Q: What does r2SCANh give for TiBa4N4 [P-1, No. 2]?
A: The volume per atom is 21.2 Å^3/atom.

Task: estimate the r²SCAN result for WZrTeO8 [P1, No. 1].
Answer: volume per atom 12.2 Å^3/atom

Q: What does r2SCAN+D4 give for Zr2N2Te [P2_1/m, No. 11]?
A: The volume per atom is 18.3 Å^3/atom.

Q: What does r²SCAN give for HfRaSe3 [Pnma, No. 62]?
A: The volume per atom is 29.9 Å^3/atom.

Task: estimate the r²SCAN result for Hf2SnO6 [Pbcn].
Answer: volume per atom 12.2 Å^3/atom

Q: What does r2SCAN+rVV10 give for Bi2Se [P-3m1, No. 164]?
A: The volume per atom is 31.9 Å^3/atom.

Q: What does r²SCAN give for Na3Ge5SbO14 [P321, No. 150]?
A: The volume per atom is 12.7 Å^3/atom.

Task: estimate the r²SCAN result for SrTa26C27 [P-3m1].
Answer: volume per atom 11.3 Å^3/atom

Q: What does r²SCAN give for Zn29Zr16Li3 [R32, No. 155]?
A: The volume per atom is 16.6 Å^3/atom.

Task: estimate the r2SCANh result for Mg8Nb7O28P [P1, No. 1].
Answer: volume per atom 12.5 Å^3/atom

Q: What does HSE06 give for zinc hydroxyfluoride (Zn(OH)F) [Pnma, No. 62]?
A: The volume per atom is 9.4 Å^3/atom.
In experiments on it, the volume is 9.38 Å³/atom (diffraction).

Task: estimate the r²SCAN result for FeMo20Si42 [P2, No. 3].
Answer: volume per atom 13.2 Å^3/atom

Q: What does r²SCAN give for PuY3Ge3 [C2, No. 5]?
A: The volume per atom is 24.9 Å^3/atom.

Q: What does r2SCAN+rVV10 give for Bi2Pb2Pt [P4bm, No. 100]?
A: The volume per atom is 27.5 Å^3/atom.

Q: What does r²SCAN give for AlTi2HfC2 [P6_3/mmc, No. 194]?
A: The volume per atom is 13.6 Å^3/atom.

Task: estimate the r²SCAN result for cubic Laves phase Ni2Sc.
Answer: volume per atom 13.4 Å^3/atom
In experiments on it, the volume is 13.72 Å³/atom (diffraction).

Q: What does r2SCAN+rVV10 give for Sb4Se3 [R-3m]?
A: The volume per atom is 28.4 Å^3/atom.

Task: estimate the r²SCAN result for AlRuCoSi [Pmmm, No. 47].
Answer: volume per atom 11.9 Å^3/atom

Task: estimate the r²SCAN result for anti-ThCr2Si2-type BiGd2O2.
Answer: volume per atom 20.8 Å^3/atom

Task: estimate the r²SCAN result for Ca3AsN [Pnma, No. 62].
Answer: volume per atom 21.3 Å^3/atom
Measurements on Ca3AsN (Pnma) find a volume of 21.45 Å³/atom (diffraction).

Task: estimate the r²SCAN result for Ir4Sc16Ba15O45 [P1, No. 1].
Answer: volume per atom 14.2 Å^3/atom

Task: estimate the LAK result for Be11Al2Si11P24 [P1].
Answer: volume per atom 17.2 Å^3/atom

Q: What does r²SCAN give for In2MgGe3O10 [Amm2, No. 38]?
A: The volume per atom is 12.9 Å^3/atom.

Task: estimate the r²SCAN result for In2AgTh5 [I4/mcm, No. 140].
Answer: volume per atom 29.6 Å^3/atom